Computed values

When AlInN2 (P3m1) is calculated with PBEsol, the calculated minimum direct band gap is 1.030 eV. Experimentally, Al0.5In0.5N (alloy, wurtzite, P63mc) has an optical gap of 2.56 eV (film, sputtered on sapphire, degenerate n-type 10^20-10^21 cm-3, Burstein-Moss shifted).
We ran PBE+D3(BJ) on HfF₂Br₂ (Cmmm) and found that its average volume per atom is 28.7 Å³ per atom.
When La₂GeSiO₇ (Cm) is calculated with SevenNet-0+D3(BJ) (machine-learned potential), the lowest zone-center optical phonon frequency (negative if imaginary) is 55.19 1/cm.
When ordered Mo₀.₂₅W₀.₇₅Te₂ (Imm2) (uniaxially strained by -0.75% along [001]) is calculated with r2SCAN, the orientationally averaged effective hole mass (harmonic average) is 0.516 m₀.
We ran WC on wurtzite CdSe (P63mc) and found that its orientationally averaged effective hole mass (harmonic average) is 0.150 m₀. When CdSe (P63mc) is measured, the hole mass is 0.6 m_e (density-of-states).
When Au₂C₃I (R3̄m) is calculated with SevenNet-l3i5 (machine-learned potential), the elastic constant C44 is 35.71 GPa.
When a two-dimensional crystal of ordered SnPbS₁.₅Te₀.₅ is calculated with LDA (remark: doubtful), the electron affinity (EA) is 3.20 eV.
We ran PBE on a two-dimensional crystal of Bi₂Te₂O (remark: doubtful) and found that its VBM depth below vacuum is 4.91 eV.
When Ce₂NiSi₃ (P6̄m2) (uniaxially strained by +3% along [112̄0]) is calculated with SevenNet-l3i5 (machine-learned potential), the E(ε) − E(0) is 5.170 meV per atom and the axial stress under uniaxial loading (tensile positive) is 2.896 GPa.
When zinc-blende HgTe (uniaxially strained by +0.8% along [110]) is calculated with PBE (remark: without LO-TO splitting), the highest phonon wavenumber at q = 0 (without LO–TO splitting) is 97 1/cm. Experiment gives HgTe (zinc blende, F-43m) a highest zone-centre phonon of 116 cm⁻¹ (film, 1.5 K, resonant Raman scattering).
When ordered Hf₀.₂₅Zr₀.₂₅Ti₀.₅O₂ (C222) is calculated with PW91 (remark: doubtful), the orientationally averaged effective hole mass (harmonic average) is 2.674 m₀.
When BiGaN₂ (R3̄m) is calculated with optB88-vdW, the average volume per atom is 13.8 Å³ per atom.
When Pb₂ZnS₂Se (P3m1) is calculated with PBE, the density ρ is 6.806 g/cc, the average nearest-neighbor distance ⟨d_NN⟩ is 2.727 Å, the unit cell dimension a is 4.084 Å, the unit cell dimension c is 10.52 Å and the average distance from the Zn site to its 6 nearest neighbors is 2.782 Å.
When Cu3GaN (Pm-3m) is calculated with SevenNet-0 (machine-learned potential), the formation energy is 0.22 eV per atom.
When Ag₃In₄ (I4/mmm) is calculated with PBEsol, the formation energy is 0.02 eV per atom.
When Pt2PdNiGe4 (Pm) (-4.5% uniaxial strain along [001], other dimensions held) is calculated with PBE, the density of electronic states g(E) within roughly 0.2 eV on either side of the Fermi level is 0.267 states/eV per atom, the E(ε) − E(0) is 20.51 meV per atom and the axial stress under uniaxial loading (tensile positive) is -9.510 GPa.
We ran PBE on Ba₂NCl (R3̄m) (in the Pb₂NCl lattice) and found that its average nearest-neighbor distance ⟨d_NN⟩ is 2.764 Å and its average distance from the Ba site to its 3 nearest neighbors is 2.647 Å.
When In₂GaAlS₅O (Cm) (uniaxially strained by -1.2% along [010]) is calculated with r2SCAN, the unit cell dimension a is 15.55 Å, the cell parameter along the b axis is 3.541 Å, the unit cell dimension c is 7.186 Å, the density ρ is 4.356 g/cc, the average nearest-neighbor distance ⟨d_NN⟩ is 2.268 Å and the smallest first-neighbour distance of sulfur is 2.248 Å.
When InGa₃Al₂P₆ (P3m1) is calculated with PBE, the shear sound speed (polycrystalline) is 3.545 km/s and the θ_D from elastic constants is 419.9 K.
We ran MS2 on monoclinic LaTaO4 (P21/c) (remark: doubtful) and found that its conduction-band effective mass is 0.96 m₀.
We ran LDA on CuO (P4/nmm) and found that its average volume per atom is 10.9 Å³ per atom. When CuO (C2/c) is measured, the volume is 10.13 Å³/atom (diffraction).
When Ru₂RhNiAl₄ (R3̄m) (uniaxially strained by -1% along [0001]) is calculated with PBE, the average volume per atom is 13.1 Å³ per atom.
We ran B3PW91 on Ge₂Si (C2/m) (+1% biaxial strain parallel to (001), zero out-of-plane strain) and found that its calculated electronic band gap is 1.34 eV.
We ran PBEsol+D3(BJ) on GeSiN₂O (P1) (ordered P1 structure with 64% unlike-atom pairs) (remark: doubtful: it includes the strain energy of another functional's geometry) and found that its formation energy is -1.27 eV per atom.
We ran GW (G0W0 from PBE) on CaF₂ (Fm3̄m) (uniaxially strained by +1% along [001]) and found that its calculated minimum direct band gap is 10.64 eV. In experiments on unstrained CaF2 (Fm-3m), the smallest direct gap is 12.1 eV (far-UV reflectance).
When W2TiIrO8 (Cmm2) is calculated with r2SCAN, the density of electronic states g(E) within roughly 0.4 eV on either side of the Fermi level is 0.334 states/eV per atom.
We ran PET-MAD-S 1.6 (machine-learned potential) on Mo₂Ru₂CN₃ (P3m1) and found that its formation energy is 0.14 eV per atom.
When MgSnO₂ (P3m1) is calculated with PBE, the density ρ is 4.292 g/cc, the average nearest-neighbor distance ⟨d_NN⟩ is 2.089 Å, the unit cell dimension a is 3.423 Å, the unit cell dimension c is 26.69 Å and the average distance from the Sn site to its 4 nearest neighbors is 2.495 Å.
When CaC2-III (C2/m) is calculated with r²SCAN+D4 (remark: doubtful: it includes the strain energy of another functional's geometry), the relative energy E_rel (reference: R3̄m structure) is -49.23 meV per atom.
When NaH (Fm-3m) (-2.4% uniaxial strain along [001]) is calculated with PBEsol (remark: doubtful), the orientationally averaged effective hole mass (harmonic average) is 1.395 m₀.
We ran PET-OMat-S+D3(BJ) (machine-learned potential) on Li₂AsPS₆ (Cm) (+3% biaxial strain parallel to (100), zero out-of-plane strain) and found that its E(ε) − E(0) is 5.604 meV per atom and its mean in-plane stress σ_∥ (positive = tensile) is 1.394 GPa.
We ran PBEsol on CuCrHfSe4 (P2/m) (-1% uniaxial strain along [001]) and found that its average volume per atom is 19.4 Å³ per atom.